cubic CsRbPtCl6 (F-43m), pressurized to 4 GPa by GGA-PBEsol => effective mass of electrons 0.54 m_e
rhombohedral Mg5Hg2O7 (R-3m) by GGA-PBEsol => effective mass of electrons 0.25 m_e
rhombohedral Li8MnO6 (R-3), pressurized to 2.5 GPa by DFT-LDA (remark: doubtful) => effective mass of electrons 4.07 m_e
InGaO3 (Cm), +1% uniaxial strain along [010] by GGA-PBE => effective mass of electrons 0.17 m_e
Ba2ZrTiO6 (Pmm2) by GGA-PBE => effective mass of electrons 0.71 m_e
trigonal ordered GaSe0.875S0.125 (P3m1), -3.6% biaxial strain in (0001), no Poisson relaxation by PBE+D3(BJ) => effective mass of electrons 0.50 m_e
W2Mo2S5Se3, sheet, +1.2% in-plane uniaxial strain perpendicular to the shortest lattice vector by r2SCAN meta-GGA => effective mass of electrons 0.39 m_e
tetragonal Pb2NiWO6 (I4/m) by r2SCAN meta-GGA => effective mass of electrons 0.91 m_e
orthorhombic ordered W0.25Mo0.75S2 (Imm2), +1% (010) biaxial strain by GFN1-xTB (tight binding) (remark: doubtful: it relaxed to a cell whose proportions differ from the given one's by over 8%) => effective mass of electrons 0.80 m_e
tetragonal ordered ZnS0.5Se0.5 (P-4m2), +1.5% biaxial strain in (110), no Poisson relaxation by PBE+D3(BJ) => effective mass of electrons 0.13 m_e
trigonal ordered Cd0.75Zn0.25Se (P3m1), [11-20], [1-100] shear strain component = +1.5% by GGA-PBE => effective mass of electrons 0.06 m_e
orthorhombic CuAlF4 (Cmmm) by PW91 => effective mass of electrons 0.66 m_e
orthorhombic BaSrZr2O6 (Amm2), [010], [001] shear strain component = +4.5% by GGA-PBEsol => effective mass of electrons 0.65 m_e
Rb2LiVS4 (Fddd) by r2SCAN meta-GGA => effective mass of electrons 1.71 m_e
tetragonal Na2Mg2CS (P4mm), +1.5% (001) biaxial strain by GGA-PBEsol => effective mass of electrons 0.17 m_e
WSeTe, sheet, +2% uniaxial strain in its plane, at right angles to a shortest lattice vector, other dimensions held by GLLB-SC => effective mass of electrons 0.31 m_e
ilmenite CdTiO3 (R-3) by DFT-LDA (remark: doubtful) => effective mass of electrons 1.61 m_e
cubic Cu2O (Pn-3m) by GGA-PBE => effective mass of electrons 0.93 m_e; vs lab value: electron mass = 0.99 m_e (cuprite)
3C-SiC, +1% axial strain in the [110] direction by GFN1-xTB (tight binding) => effective mass of electrons 0.43 m_e; vs lab value: unstrained SiC (zincblende, F-43m): electron mass = 0.31 m_e
monoclinic ordered GaTe0.5Se0.5 (Cm) by PBE+D3(BJ) => effective mass of electrons 0.10 m_e
orthorhombic ordered Hf0.5Ti0.5O2 (Pmn21), pressurized to 4 GPa by vdW-DF-C09 (remark: doubtful) => effective mass of electrons 1.52 m_e
rhombohedral Na2PtO6 (R-3), pressurized to 6 GPa by GGA-PBE (remark: doubtful) => effective mass of electrons 1.38 m_e
hexagonal In2PI (P-6m2) by GGA-PBEsol (remark: doubtful) => effective mass of electrons 1.59 m_e
ordered MoSe0.5S1.5, sheet, uniaxial ε = -0.8% along the shortest lattice translation by GFN1-xTB (tight binding) => effective mass of electrons 0.55 m_e